CaF2 (P4/mmm) by PET-MAD-S 1.6+D3(BJ) (machine-learned potential) -> volume 13 Å³/atom; vs experimental value: CaF2 (Fm-3m): volume = 13.50 Å³/atom (100 K, diffraction)
Nb2C (P-3m1), at 3 GPa by LAK -> volume 14 Å³/atom
zinc-blende GeC (F-43m) by GFN1-xTB (tight binding) -> volume 12 Å³/atom
ordered W0.75Mo0.25 (P2/m) by PET-MAD-S 1.6 (machine-learned potential) -> volume 16 Å³/atom
ordered TlGaSe0.5Te1.5 (Pma2) by DFT (PBE) -> volume 31 Å³/atom
Bi (P4/nmm) by optB88-vdW -> volume 35 Å³/atom; vs experimental value: Bi (R-3m): volume = 35.39 Å³/atom (diffraction)
ReMo2TiS8 (P3m1) by PBE+D3(BJ) -> volume 17 Å³/atom
spinel Ge2SiN4 by DFT (PBEsol) -> volume 9 Å³/atom
L12 Pt3Mn (Pm-3m), spins ferromagnetic by r2SCAN+rVV10 -> volume 15 Å³/atom; vs experimental value: Pt3Mn (Pm-3m): volume = 14.80 Å³/atom (diffraction)
CoB (Pnma), -2.4% uniaxial strain along [010] by DFT (PBE) -> volume 8 Å³/atom; vs experimental value: unstrained CoB (Pnma): volume = 7.86 Å³/atom (diffraction)
ReMoO5 (Cc), at 8 GPa by SevenNet-0 (machine-learned potential) -> volume 11 Å³/atom
shandite-type Sn2Ni3S2 (R-3m), at 15 GPa by DFT (PBEsol) -> volume 14 Å³/atom; vs experimental value: Sn2Ni3S2 (R-3m) at ambient pressure: volume = 16.25 Å³/atom (diffraction)
ZnSnTe2 (I4/mcm) by RPBE -> volume 30 Å³/atom
ordered Ta0.5Nb0.5C (P4/mmm) by DFT (PBEsol) -> volume 11 Å³/atom
Pb2HfTiO6 (I4mm) by DFT (PBEsol) -> volume 13 Å³/atom
ZnSiSb2 (P3m1) by DFT (PBEsol) -> volume 27 Å³/atom
ordered Cd0.5Zn0.5Ga2O4 (F-43m) by WC -> volume 11 Å³/atom
Hf3SiCN3 (P4mm) by DFT (PBE) -> volume 12 Å³/atom
Hg2Cd4STe5 (P3m1), -1% uniaxial strain along [0001] by DFT (PBE) -> volume 35 Å³/atom
Bi12Cr4Na (Immm) by DFT (PBE) -> volume 29 Å³/atom
PbMgO2 (Amm2) by PBE+D3(BJ) -> volume 14 Å³/atom
1T-TiSe2 (P-3m1) by PBE+D3(BJ) -> volume 20 Å³/atom; vs experimental value: volume = 21.60 Å³/atom (diffraction)
MnBaSb2 (I4/mmm) by DFT (PBEsol) -> volume 29 Å³/atom; vs experimental value: volume = 31.22 Å³/atom (diffraction)
ordered SrZr0.5Ti0.5O3 (P4/mbm) by PW91 -> volume 13 Å³/atom
1T-HfSe2 (P-3m1), -0.75% biaxial strain in the (0001) plane by r2SCAN+rVV10 -> volume 25 Å³/atom
FeNi3 (R-3m) by DFT (PBEsol) -> volume 11 Å³/atom; vs experimental value: FeNi3 (Pm-3m): volume = 11.14 Å³/atom (diffraction)
Sn2GeSiTe8 (P-42m) by DFT (LDA) -> volume 31 Å³/atom
ordered Cs3OI0.5Cl0.5 (P-6m2) by DFT (PBE) -> volume 41 Å³/atom
monoclinic HfO2 (P21/c), +0.5% biaxial strain in the (010) plane by DFT (PBEsol) -> volume 11 Å³/atom; vs experimental value: unstrained HfO2 (P21/c): volume = 11.53 Å³/atom (diffraction)
HfBa2S4 (I4/mmm) by PET-MAD-S 1.6 (machine-learned potential) -> volume 28 Å³/atom
ordered Hf0.5Zr0.5N (P-6m2), +1.6% uniaxial strain along [1-100] by PET-OMat-S (machine-learned potential) -> volume 12 Å³/atom
ordered Sc0.5In0.5N (P4/mmm), +1% uniaxial strain along [110] by DFT (r2SCAN) -> volume 12 Å³/atom